DFT results

[HSE06 hybrid DFT] NbRh (#65) (remark: doubtful: it includes the strain energy of another functional's geometry): formation energy = -0.5 eV/atom
[HSE06+BSE] Al4CO4 (Cmc21), -0.5% uniaxial strain along [100]: median optical excitation energy = 8.565 eV
[HSE06 hybrid DFT] Ga5AlN4P2 (R3) (remark: doubtful: it includes the strain energy of another functional's geometry): formation energy = -0.4 eV/atom
[r2SCAN meta-GGA] PuRh2 (Fd-3m): volume per atom = 18 Å³/atom [measured: volume = 17.49 Å³/atom (diffraction)]
[DFT-LDA] IrCo (#141): DOS near EF (about ±0.2 eV) = 1.314 states/eV per atom, ⟨vF⟩ = 3.620 10⁵ m/s, spin polarization ratio near the Fermi energy = -19.14 %, maximum local spin moment = 0.589 μ_B
[GFN1-xTB (tight binding)] Ge3Si4C3 (Cm), at 12 GPa (remark: doubtful: it relaxed to a cell whose proportions differ from the given one's by over 8%): DOS near EF (about ±0.2 eV) = 0.084 states/eV per atom
[r2SCAN meta-GGA] Al₇As₃Sb₄ (#146): mass density = 4.033 g/cm3, avg. NN distance rNN = 2.537 Å, a-axis length = 11.15 Å, length of lattice vector c = 10.33 Å, average Al-site bond length (4 nearest neighbors) = 2.585 Å
[HISS] Au₅Ag₄Bi (#156): computed band-gap energy = 0.0 eV
[DFT (PBEsol)] PbZn₃S₂Se₂ (#35): conduction-band effective mass = 0.27 m₀
[MACE-MPA-0 (machine-learned potential)] IrAuCd₂In₂ (#123): C44 = 14.23 GPa, VRH Poisson's ratio = 0.395, polycrystalline longitudinal elastic wave velocity vl = 2.875 km/s, polycrystalline transverse sound velocity = 1.196 km/s, elastic-constant Debye temperature TD = 141.2 K
[HSE06 hybrid DFT] TaMoS₂Se₂, 2D sheet: DOS near EF (about ±0.2 eV) = 0.296 states/eV per atom
[PET-MAD-S 1.6 (machine-learned potential)] BaInAlF6 (P312) (remark: without LO-TO splitting): highest optical phonon frequency at Γ = 545 cm⁻¹
[rev-vdW-DF2] Ga₄TeS₃ (#12), P1-type order, 50% pairs of dissimilar atoms: computed band-gap energy = 0.9 eV
[r2SCAN meta-GGA] V₃WCN₂ (#44): DOS near EF (about ±0.2 eV) = 0.554 states/eV per atom
[HSE06 hybrid DFT] LaSn2TaO6 (Fm-3m) (remark: doubtful: it includes the strain energy of another functional's geometry): formation energy = -2.1 eV/atom
[HSE03] Ag₃Te₆BrCl₂ (#1): computed band-gap energy = 0.0 eV
[HSE06 hybrid DFT] Fe₁₀CoPd (#2): computed band-gap energy = 0.0 eV
[r2SCAN meta-GGA] Co₃Ni₄ (#139), +0.8% uniaxial strain parallel to [001]: magnetic moment per atom = 1.2 Bohr magnetons per atom
[DFT (PBEsol)] TeS (#1), at 2 GPa: a-axis length = 3.935 Å, cell parameter along the b axis = 4.001 Å, length of lattice vector c = 10.53 Å, mass density = 5.489 g/cm3, avg. NN distance rNN = 2.401 Å, maximum first-shell bond length around sulfur = 2.558 Å
[LDA (VWN)] NaHgBr₃ (#221): computed band-gap energy = 0.0 eV
[SOGGA] Ti₆C₃N (#5): formation energy = -1.0 eV/atom
[r2SCAN meta-GGA] YSc₃Sb₃Te (#74): volume per atom = 27 Å³/atom
[r2SCAN meta-GGA] Mg₃Nb₂O₈ (#12), -2% uniaxial strain parallel to [100]: volume per atom = 12 Å³/atom
[HSE06 hybrid DFT] AgCu₂GaTe₄ (#121), ε_biax = +2% in the (001) plane: computed band-gap energy = 0.0 eV
[rev-vdW-DF2] Ge₂SSe (#31), ε_biax = +0.8% in the (010) plane: volume per atom = 22 Å³/atom
[PET-MAD-S 1.6 (machine-learned potential)] dhcp Al (P63/mmc), +0.75% biaxial strain in the (0001) plane (remark: without LO-TO splitting): highest optical phonon frequency at Γ = 341 cm⁻¹
[GW (G₀W₀@HSE06)] Mg₃SnSi₂O₈ (#12), ε_biax = -1% in the (100) plane: computed lowest direct band-gap energy E_dir = 4.539 eV
[HSE06 hybrid DFT] NiTa₂Cl₁₂ (#2), -2.4% uniaxial strain parallel to [100]: magnetic moment per atom = 0.1 Bohr magnetons per atom
[HSE06 hybrid DFT] CaCuAs (#189): computed band-gap energy = 0.3 eV
[WC] TiFe₂In (#123), parallel spin configuration: computed band-gap energy = 0.0 eV
[r2SCAN meta-GGA] Pb₃Zn₃S₂Te₄ (#99), fixed Pb₃Cd₃S₂Te₄ cell: avg. NN distance rNN = 2.727 Å, avg. 1NN shell distance (Zn site) = 3.044 Å
[DFT (PBEsol)] nickelphosphide (Ni₃P), +1.2% uniaxial strain parallel to [001]: DOS near EF (about ±0.4 eV) = 0.645 states/eV per atom, total energy per atom referenced to zero strain = 0.693 meV atom⁻¹, uniaxial normal stress (compression negative) = 1.907 GPa